crystal  symmetry  case  theory  remark  result  experiment
zinc-blende AlAs  F-43m, No. 216  -2.25% biaxial strain parallel to (001), zero out-of-plane strain  DFT (PBEsol)  -  mean distance to the nearest neighbour 2.420 Å; shortest distance from Al to its first shell of neighbours 2.420 Å; longest distance from Al to its first shell of neighbours 2.420 Å  -
Li1 S2 Y1  R-3m, No. 166  -  PET-OMAD-S (machine-learned potential)  without LO-TO splitting  highest zone-center phonon frequency 304 cm⁻¹  -
C1 Nb2  P-3m1, No. 164  at 6 GPa  r2SCAN meta-GGA  -  resistivity times mean free path, ρλ (in the basal plane) 25.86 10⁻¹⁶ Ω m²; resistivity times mean free path, ρλ (along c) 22.03 10⁻¹⁶ Ω m²  -
fcc Ti  -  at 12 GPa  SevenNet-l3i5 (machine-learned potential)  -  volume 15.8 Å³ per atom  Ti (P63/mmc) at ambient pressure: volume 17.66 Å³/atom (diffraction)
MoSi2-type OsAl2  -  +1% biaxial strain parallel to (110), zero out-of-plane strain  SevenNet-l3i5 (machine-learned potential)  -  energy relative to the unstrained cell 3.446 meV/atom; mean in-plane stress, positive in tension 3.826 GPa  -
B1 La1 N1 Ni1  P4/nmm, No. 129  -  r2SCAN meta-GGA  -  formation energy -1.04 eV per atom  -
MgZnO2  P4/mmm  -  DFT (PBEsol)  -  volume 9.6 Å³ per atom  -
La1 O3 Sc1  P-6m2, No. 187  at 3 GPa  DFT (PBEsol)  -  lattice constant a 5.882 Å; lattice constant c 2.977 Å; density 4.316 g/cm³; mean distance to the nearest neighbour 2.191 Å; shortest distance from La to its first shell of neighbours 2.377 Å; longest distance from La to its first shell of neighbours 2.377 Å  La1 O3 Sc1 (perovskite, Pnma) at ambient pressure: density 5.786 g/cm³ (from unit-cell volume)
C2 N1 Ta1 Zr2  P3m1, No. 156  -  DFT (PBEsol)  -  formation energy -1.13 eV per atom  -
Cu  Fm-3m  at 4.5 GPa  DFT (PBE)  -  volume 11.6 Å³ per atom  Cu (Fm-3m) at ambient pressure: volume 11.81 Å³/atom (diffraction)
O8 Ti3 Zr1  C222, No. 21  -  PET-OMAD-S (machine-learned potential)  -  transverse speed of sound in a polycrystal 3.322 km/s; elastic Debye temperature 487.7 K  -
LiAlSi  F-43m  +2% biaxial strain in the (110) plane  MACE-MPA-0 (machine-learned potential)  -  energy relative to the unstrained cell 5.409 meV/atom; mean in-plane stress, positive in tension 2.430 GPa  -